{"compound": "LuCo3B2", "space_group": "P6/mmm, no. 191", "experiment": "a = 4.959, c = 3.035 Å (diffraction)", "method": "GGA-PBE", "ρ_calc [g/cc]": 9.747, "avg. NN distance r_NN [Å]": 2.202, "lattice parameter a [Å]": 4.948, "unit-cell edge length c [Å]": 3.001, "⟨d_NN⟩ (Lu site, 20-fold coordination) [Å]": 2.893}
{"compound": "Hg2ZnS2Se", "space_group": "P3m1, no. 156", "system": "-1% uniaxial strain along [1-100]", "method": "PET-OMat-S (machine-learned potential)", "average volume per atom [Å³ per atom]": 25.7}
{"compound": "ordered Ge0.1Si0.9", "space_group": "I-4m2, no. 119", "method": "GGA-PBE", "elastic modulus C33 [GPa]": 148.1, "elastic modulus C44 [GPa]": 72.74, "directionally averaged hole effective mass (harmonic mean) [m_0]": 0.206}
{"compound": "FeCo6Pt", "space_group": "P4/mmm, no. 123", "method": "GGA-PBEsol", "formation energy per atom [eV/atom]": 0.01}
{"compound": "ordered Mo0.5W0.5S2", "system": "2D sheet, +1.5% biaxial strain in its plane", "method": "HSE", "theoretical band-gap energy [eV]": 2.13}
{"compound": "ordered AlP0.5As0.5", "space_group": "R3m, no. 160", "method": "PET-MAD-S 1.6 (machine-learned potential)", "bulk modulus K [GPa]": 73}
{"compound": "Ga4N3P", "space_group": "P-43m", "method": "optB88-vdW", "formation energy per atom [eV/atom]": -0.36}
{"compound": "ZnSnO2", "space_group": "P4mm", "method": "vdW-DF2", "bulk modulus K [GPa]": 48}
{"compound": "WMo3N4", "space_group": "P63mc", "method": "PET-MAD-S 1.6 (machine-learned potential)", "average volume per atom [Å³ per atom]": 10.1}
{"compound": "NiFe", "space_group": "P-6m2, no. 187", "experiment": "NiFe (alloy, Fm-3m): ordered moment = 2.6 μB (for Fe, neutron diffuse scattering)", "method": "r2SCAN+rVV10", "electronic density of states near the Fermi level (within about 0.2 eV) [states/eV per atom]": 0.685, "avg. Fermi velocity v_F [10⁵ m/s]": 4.001, "spin polarisation near the Fermi level [%]": -62.22, "highest spin moment of any atom [μ_B]": 2.729}
{"compound": "TlInN2", "space_group": "P3m1, no. 156", "system": "+1% biaxial strain in the (10-10) plane", "method": "PET-MAD-S 1.6 (machine-learned potential)", "strain energy E_s [meV/atom]": 2.001, "mean in-plane stress (negative in compression) [GPa]": 1.873}
{"compound": "NaFeSn2O6", "space_group": "C2/c, no. 15", "system": "spins alternating (001) planes", "method": "r²SCAN", "highest spin moment of any atom [μ_B]": 4.099, "relative energy vs. the run started from ferromagnetic order [meV per Fe atom]": -23.05}
{"compound": "ZrMoN2", "space_group": "R-3m, no. 166", "system": "at 10 GPa", "method": "TPSS", "theoretical band-gap energy [eV]": 0.00}
{"compound": "WMoAl10", "space_group": "P312", "system": "+1% biaxial strain in the (0001) plane", "method": "PET-OMAD-S (machine-learned potential)", "average volume per atom [Å³ per atom]": 15.3}
{"compound": "HgZnSTe", "space_group": "P-4m2", "method": "PBE+D3(BJ)", "remark": "without LO-TO splitting", "ω_max(Γ) [1/cm]": 261}
{"compound": "HfSi2O6", "space_group": "C222, no. 21", "method": "PW91", "theoretical E_g^dir [eV]": 5.208}